Simulation summary

formula	symmetry	system	method	result	expt.
RbSrCaCl5	Ima2	-	r2SCAN+rVV10, harmonic	lowest Γ-point optical phonon frequency (r2SCAN, negative if imaginary) 54 cm^-1; ω_max(Γ) (r2SCAN, no LO-TO splitting) 267 cm^-1; lowest cell-doubling phonon frequency (r2SCAN, negative if imaginary) 37 cm^-1; most negative vibrational frequency with the r2SCAN meta-GGA (0 if all frequencies are real) 0 cm^-1; upper limit of the r2SCAN phonon spectrum 281 cm^-1; first moment of the normalized r2SCAN phonon density of states 139 cm^-1	-
B2 LaTl	-	-	r2SCAN, harmonic	lowest Γ-point optical phonon frequency (r2SCAN, negative if imaginary) 72 cm^-1; ω_max(Γ) (r2SCAN, no LO-TO splitting) 72 cm^-1; lowest cell-doubling phonon frequency (r2SCAN, negative if imaginary) 27 cm^-1; most negative vibrational frequency with the r2SCAN meta-GGA (0 if all frequencies are real) 0 cm^-1; upper limit of the r2SCAN phonon spectrum 129 cm^-1; first moment of the normalized r2SCAN phonon density of states 68 cm^-1	-
tetragonal lithium lanthanum orthosilicate (LiLaSiO4)	I-4	-	r2SCAN, harmonic	lowest Γ-point optical phonon frequency (r2SCAN, negative if imaginary) 168 cm^-1; ω_max(Γ) (r2SCAN, no LO-TO splitting) 886 cm^-1; lowest cell-doubling phonon frequency (r2SCAN, negative if imaginary) 78 cm^-1; most negative vibrational frequency with the r2SCAN meta-GGA (0 if all frequencies are real) 0 cm^-1; upper limit of the r2SCAN phonon spectrum 990 cm^-1; first moment of the normalized r2SCAN phonon density of states 438 cm^-1	-
RbBeAuS2	Cccm	-	r2SCAN, harmonic	lowest Γ-point optical phonon frequency (r2SCAN, negative if imaginary) 36 cm^-1; ω_max(Γ) (r2SCAN, no LO-TO splitting) 568 cm^-1; lowest cell-doubling phonon frequency (r2SCAN, negative if imaginary) 25 cm^-1; most negative vibrational frequency with the r2SCAN meta-GGA (0 if all frequencies are real) 0 cm^-1; upper limit of the r2SCAN phonon spectrum 568 cm^-1; first moment of the normalized r2SCAN phonon density of states 220 cm^-1	-
tetragonal RbOH·2H2O	I4mm	-	r2SCAN+rVV10, harmonic	lowest Γ-point optical phonon frequency (r2SCAN, negative if imaginary) 100 cm^-1; ω_max(Γ) (r2SCAN, no LO-TO splitting) 3776 cm^-1; lowest cell-doubling phonon frequency (r2SCAN, negative if imaginary) 43 cm^-1; most negative vibrational frequency with the r2SCAN meta-GGA (0 if all frequencies are real) 0 cm^-1; upper limit of the r2SCAN phonon spectrum 3779 cm^-1; first moment of the normalized r2SCAN phonon density of states 1051 cm^-1	-
Ba3HgTa2O9	P-3m1	-	r2SCAN, harmonic	lowest Γ-point optical phonon frequency (r2SCAN, negative if imaginary) -69 cm^-1; ω_max(Γ) (r2SCAN, no LO-TO splitting) 829 cm^-1; lowest cell-doubling phonon frequency (r2SCAN, negative if imaginary) -88 cm^-1; most negative vibrational frequency with the r2SCAN meta-GGA (0 if all frequencies are real) -88 cm^-1; upper limit of the r2SCAN phonon spectrum 843 cm^-1	-
SrHf2O4F2	C2/c	-	r2SCAN+rVV10, harmonic	lowest Γ-point optical phonon frequency (r2SCAN, negative if imaginary) 103 cm^-1; ω_max(Γ) (r2SCAN, no LO-TO splitting) 704 cm^-1; lowest cell-doubling phonon frequency (r2SCAN, negative if imaginary) 51 cm^-1; most negative vibrational frequency with the r2SCAN meta-GGA (0 if all frequencies are real) 0 cm^-1; upper limit of the r2SCAN phonon spectrum 717 cm^-1; first moment of the normalized r2SCAN phonon density of states 327 cm^-1	-
monoclinic BNaO5Te	C2	-	r2SCAN, harmonic	lowest Γ-point optical phonon frequency (r2SCAN, negative if imaginary) 105 cm^-1; ω_max(Γ) (r2SCAN, no LO-TO splitting) 1071 cm^-1; lowest cell-doubling phonon frequency (r2SCAN, negative if imaginary) 60 cm^-1; most negative vibrational frequency with the r2SCAN meta-GGA (0 if all frequencies are real) 0 cm^-1; upper limit of the r2SCAN phonon spectrum 1141 cm^-1; first moment of the normalized r2SCAN phonon density of states 468 cm^-1	-
cubic F6GaLiRb2	Fm-3m	-	r2SCAN, harmonic	lowest Γ-point optical phonon frequency (r2SCAN, negative if imaginary) 111 cm^-1; ω_max(Γ) (r2SCAN, no LO-TO splitting) 508 cm^-1; lowest cell-doubling phonon frequency (r2SCAN, negative if imaginary) 58 cm^-1; most negative vibrational frequency with the r2SCAN meta-GGA (0 if all frequencies are real) 0 cm^-1; upper limit of the r2SCAN phonon spectrum 508 cm^-1; first moment of the normalized r2SCAN phonon density of states 235 cm^-1	-
monoclinic Be2N3Nb	C2/c	-	r2SCAN, harmonic	lowest Γ-point optical phonon frequency (r2SCAN, negative if imaginary) -192 cm^-1; ω_max(Γ) (r2SCAN, no LO-TO splitting) 835 cm^-1; lowest cell-doubling phonon frequency (r2SCAN, negative if imaginary) -188 cm^-1; most negative vibrational frequency with the r2SCAN meta-GGA (0 if all frequencies are real) -192 cm^-1; upper limit of the r2SCAN phonon spectrum 1004 cm^-1	-
rhombohedral Br5Cs4Rb	R-3m	-	r2SCAN, harmonic	lowest Γ-point optical phonon frequency (r2SCAN, negative if imaginary) 36 cm^-1; ω_max(Γ) (r2SCAN, no LO-TO splitting) 92 cm^-1; lowest cell-doubling phonon frequency (r2SCAN, negative if imaginary) 20 cm^-1; most negative vibrational frequency with the r2SCAN meta-GGA (0 if all frequencies are real) 0 cm^-1; upper limit of the r2SCAN phonon spectrum 112 cm^-1; first moment of the normalized r2SCAN phonon density of states 61 cm^-1	-
cubic PtSnZr	F-43m	-	r2SCAN, harmonic	lowest Γ-point optical phonon frequency (r2SCAN, negative if imaginary) 165 cm^-1; ω_max(Γ) (r2SCAN, no LO-TO splitting) 191 cm^-1; lowest cell-doubling phonon frequency (r2SCAN, negative if imaginary) 83 cm^-1; most negative vibrational frequency with the r2SCAN meta-GGA (0 if all frequencies are real) 0 cm^-1; upper limit of the r2SCAN phonon spectrum 228 cm^-1; first moment of the normalized r2SCAN phonon density of states 150 cm^-1	-
tetragonal Br4Fr2Pd	P4/mmm	-	r2SCAN+rVV10, harmonic	lowest Γ-point optical phonon frequency (r2SCAN, negative if imaginary) 43 cm^-1; ω_max(Γ) (r2SCAN, no LO-TO splitting) 241 cm^-1; lowest cell-doubling phonon frequency (r2SCAN, negative if imaginary) 5 cm^-1; most negative vibrational frequency with the r2SCAN meta-GGA (0 if all frequencies are real) 0 cm^-1; upper limit of the r2SCAN phonon spectrum 246 cm^-1; first moment of the normalized r2SCAN phonon density of states 92 cm^-1	-
Cs2Sr2BiAs	P4mm	-	r2SCAN+rVV10, harmonic	lowest Γ-point optical phonon frequency (r2SCAN, negative if imaginary) 28 cm^-1; ω_max(Γ) (r2SCAN, no LO-TO splitting) 145 cm^-1; lowest cell-doubling phonon frequency (r2SCAN, negative if imaginary) 14 cm^-1; most negative vibrational frequency with the r2SCAN meta-GGA (0 if all frequencies are real) 0 cm^-1; upper limit of the r2SCAN phonon spectrum 159 cm^-1; first moment of the normalized r2SCAN phonon density of states 79 cm^-1	-
cubic Rb2TiF6	Fm-3m	-	r2SCAN+rVV10, harmonic	lowest Γ-point optical phonon frequency (r2SCAN, negative if imaginary) 72 cm^-1; ω_max(Γ) (r2SCAN, no LO-TO splitting) 602 cm^-1; lowest cell-doubling phonon frequency (r2SCAN, negative if imaginary) 37 cm^-1; most negative vibrational frequency with the r2SCAN meta-GGA (0 if all frequencies are real) 0 cm^-1; upper limit of the r2SCAN phonon spectrum 663 cm^-1; first moment of the normalized r2SCAN phonon density of states 244 cm^-1	-
orthorhombic CaF6Th	Cmmm	-	r2SCAN, harmonic	lowest Γ-point optical phonon frequency (r2SCAN, negative if imaginary) 39 cm^-1; ω_max(Γ) (r2SCAN, no LO-TO splitting) 486 cm^-1; lowest cell-doubling phonon frequency (r2SCAN, negative if imaginary) -42 cm^-1; most negative vibrational frequency with the r2SCAN meta-GGA (0 if all frequencies are real) -42 cm^-1; upper limit of the r2SCAN phonon spectrum 503 cm^-1	-
Ruddlesden–Popper antiperovskite Br3Li7O2	-	-	r2SCAN, harmonic	lowest Γ-point optical phonon frequency (r2SCAN, negative if imaginary) 76 cm^-1; ω_max(Γ) (r2SCAN, no LO-TO splitting) 597 cm^-1; lowest cell-doubling phonon frequency (r2SCAN, negative if imaginary) 39 cm^-1; most negative vibrational frequency with the r2SCAN meta-GGA (0 if all frequencies are real) 0 cm^-1; upper limit of the r2SCAN phonon spectrum 615 cm^-1; first moment of the normalized r2SCAN phonon density of states 275 cm^-1	-
hexagonal barium metatitanate (BaTiO3)	P63/mmc	-	r2SCAN+rVV10, harmonic	lowest Γ-point optical phonon frequency (r2SCAN, negative if imaginary) -118 cm^-1; ω_max(Γ) (r2SCAN, no LO-TO splitting) 784 cm^-1; lowest cell-doubling phonon frequency (r2SCAN, negative if imaginary) -94 cm^-1; most negative vibrational frequency with the r2SCAN meta-GGA (0 if all frequencies are real) -118 cm^-1; upper limit of the r2SCAN phonon spectrum 784 cm^-1	BaTiO3 (P4mm): highest zone-centre phonon = 515 cm⁻¹ (single crystal, Raman)
monoclinic strontium perchlorate (Sr(ClO4)2)	C2/m	-	r2SCAN, harmonic	lowest Γ-point optical phonon frequency (r2SCAN, negative if imaginary) 56 cm^-1; ω_max(Γ) (r2SCAN, no LO-TO splitting) 1167 cm^-1; lowest cell-doubling phonon frequency (r2SCAN, negative if imaginary) 33 cm^-1; most negative vibrational frequency with the r2SCAN meta-GGA (0 if all frequencies are real) 0 cm^-1; upper limit of the r2SCAN phonon spectrum 1262 cm^-1; first moment of the normalized r2SCAN phonon density of states 488 cm^-1	-
hexagonal SiTcTi	P-62m	-	r2SCAN, harmonic	lowest Γ-point optical phonon frequency (r2SCAN, negative if imaginary) 166 cm^-1; ω_max(Γ) (r2SCAN, no LO-TO splitting) 461 cm^-1; lowest cell-doubling phonon frequency (r2SCAN, negative if imaginary) 99 cm^-1; most negative vibrational frequency with the r2SCAN meta-GGA (0 if all frequencies are real) 0 cm^-1; upper limit of the r2SCAN phonon spectrum 496 cm^-1; first moment of the normalized r2SCAN phonon density of states 270 cm^-1	-
AuCu3-type In3Sc	-	-	r2SCAN, harmonic	lowest Γ-point optical phonon frequency (r2SCAN, negative if imaginary) 89 cm^-1; ω_max(Γ) (r2SCAN, no LO-TO splitting) 191 cm^-1; lowest cell-doubling phonon frequency (r2SCAN, negative if imaginary) 55 cm^-1; most negative vibrational frequency with the r2SCAN meta-GGA (0 if all frequencies are real) 0 cm^-1; upper limit of the r2SCAN phonon spectrum 197 cm^-1; first moment of the normalized r2SCAN phonon density of states 112 cm^-1	-
tetragonal AsCsLi2S4	I-42m	element: Li	r2SCAN+rVV10, harmonic	lowest Γ-point optical phonon frequency (r2SCAN, negative if imaginary) 48 cm^-1; ω_max(Γ) (r2SCAN, no LO-TO splitting) 408 cm^-1; lowest cell-doubling phonon frequency (r2SCAN, negative if imaginary) 25 cm^-1; most negative vibrational frequency with the r2SCAN meta-GGA (0 if all frequencies are real) 0 cm^-1; upper limit of the r2SCAN phonon spectrum 435 cm^-1; first moment of the normalized r2SCAN phonon density of states 203 cm^-1	-
tetragonal Ba2CsNb3O10	P4/mmm	-	r2SCAN, harmonic	lowest Γ-point optical phonon frequency (r2SCAN, negative if imaginary) 44 cm^-1; ω_max(Γ) (r2SCAN, no LO-TO splitting) 951 cm^-1; lowest cell-doubling phonon frequency (r2SCAN, negative if imaginary) -60 cm^-1; most negative vibrational frequency with the r2SCAN meta-GGA (0 if all frequencies are real) -60 cm^-1; upper limit of the r2SCAN phonon spectrum 951 cm^-1	-
YTiB4	P6/mmm	-	r2SCAN, harmonic	lowest Γ-point optical phonon frequency (r2SCAN, negative if imaginary) 221 cm^-1; ω_max(Γ) (r2SCAN, no LO-TO splitting) 793 cm^-1; lowest cell-doubling phonon frequency (r2SCAN, negative if imaginary) 132 cm^-1; most negative vibrational frequency with the r2SCAN meta-GGA (0 if all frequencies are real) 0 cm^-1; upper limit of the r2SCAN phonon spectrum 794 cm^-1; first moment of the normalized r2SCAN phonon density of states 481 cm^-1	-
orthorhombic silicon diphosphide (SiP2)	Pnma	-	r2SCAN+rVV10, harmonic	lowest Γ-point optical phonon frequency (r2SCAN, negative if imaginary) 93 cm^-1; ω_max(Γ) (r2SCAN, no LO-TO splitting) 505 cm^-1; lowest cell-doubling phonon frequency (r2SCAN, negative if imaginary) 51 cm^-1; most negative vibrational frequency with the r2SCAN meta-GGA (0 if all frequencies are real) 0 cm^-1; upper limit of the r2SCAN phonon spectrum 506 cm^-1; first moment of the normalized r2SCAN phonon density of states 302 cm^-1	SiP2 (Pa-3): highest zone-centre phonon = 485 cm⁻¹ (Raman scattering)
CaBeF4	I41/a	-	r2SCAN, harmonic	lowest Γ-point optical phonon frequency (r2SCAN, negative if imaginary) 141 cm^-1; ω_max(Γ) (r2SCAN, no LO-TO splitting) 790 cm^-1; lowest cell-doubling phonon frequency (r2SCAN, negative if imaginary) 101 cm^-1; most negative vibrational frequency with the r2SCAN meta-GGA (0 if all frequencies are real) 0 cm^-1; upper limit of the r2SCAN phonon spectrum 911 cm^-1; first moment of the normalized r2SCAN phonon density of states 362 cm^-1	-
hexagonal magnesium chloride hydroxide (Mg(OH)Cl)	P63mc	-	r2SCAN+rVV10, harmonic	lowest Γ-point optical phonon frequency (r2SCAN, negative if imaginary) 51 cm^-1; ω_max(Γ) (r2SCAN, no LO-TO splitting) 3720 cm^-1; lowest cell-doubling phonon frequency (r2SCAN, negative if imaginary) 36 cm^-1; most negative vibrational frequency with the r2SCAN meta-GGA (0 if all frequencies are real) 0 cm^-1; upper limit of the r2SCAN phonon spectrum 3720 cm^-1; first moment of the normalized r2SCAN phonon density of states 638 cm^-1	-
hexagonal PPaTc	P63/mmc	-	r2SCAN+rVV10, harmonic	lowest Γ-point optical phonon frequency (r2SCAN, negative if imaginary) 79 cm^-1; ω_max(Γ) (r2SCAN, no LO-TO splitting) 362 cm^-1; lowest cell-doubling phonon frequency (r2SCAN, negative if imaginary) -108 cm^-1; most negative vibrational frequency with the r2SCAN meta-GGA (0 if all frequencies are real) -108 cm^-1; upper limit of the r2SCAN phonon spectrum 379 cm^-1	-
orthorhombic BO4Ta	Pmma	-	r2SCAN, harmonic	lowest Γ-point optical phonon frequency (r2SCAN, negative if imaginary) 51 cm^-1; ω_max(Γ) (r2SCAN, no LO-TO splitting) 1435 cm^-1; lowest cell-doubling phonon frequency (r2SCAN, negative if imaginary) 15 cm^-1; most negative vibrational frequency with the r2SCAN meta-GGA (0 if all frequencies are real) 0 cm^-1; upper limit of the r2SCAN phonon spectrum 1644 cm^-1; first moment of the normalized r2SCAN phonon density of states 517 cm^-1	-
B4 magnesium monosulfide	-	-	r2SCAN+rVV10, harmonic	lowest Γ-point optical phonon frequency (r2SCAN, negative if imaginary) 91 cm^-1; ω_max(Γ) (r2SCAN, no LO-TO splitting) 344 cm^-1; lowest cell-doubling phonon frequency (r2SCAN, negative if imaginary) 68 cm^-1; most negative vibrational frequency with the r2SCAN meta-GGA (0 if all frequencies are real) 0 cm^-1; upper limit of the r2SCAN phonon spectrum 440 cm^-1; first moment of the normalized r2SCAN phonon density of states 250 cm^-1	MgS (Fm-3m): highest zone-centre phonon = 240 cm⁻¹ (infrared spectroscopy)
CrB-type PtZr	-	-	r2SCAN, harmonic	lowest Γ-point optical phonon frequency (r2SCAN, negative if imaginary) 89 cm^-1; ω_max(Γ) (r2SCAN, no LO-TO splitting) 191 cm^-1; lowest cell-doubling phonon frequency (r2SCAN, negative if imaginary) -18 cm^-1; most negative vibrational frequency with the r2SCAN meta-GGA (0 if all frequencies are real) -18 cm^-1; upper limit of the r2SCAN phonon spectrum 225 cm^-1	-
tetragonal BrCsI	I4/mmm	-	r2SCAN, harmonic	lowest Γ-point optical phonon frequency (r2SCAN, negative if imaginary) 17 cm^-1; ω_max(Γ) (r2SCAN, no LO-TO splitting) 171 cm^-1; lowest cell-doubling phonon frequency (r2SCAN, negative if imaginary) 6 cm^-1; most negative vibrational frequency with the r2SCAN meta-GGA (0 if all frequencies are real) 0 cm^-1; upper limit of the r2SCAN phonon spectrum 173 cm^-1; first moment of the normalized r2SCAN phonon density of states 62 cm^-1	-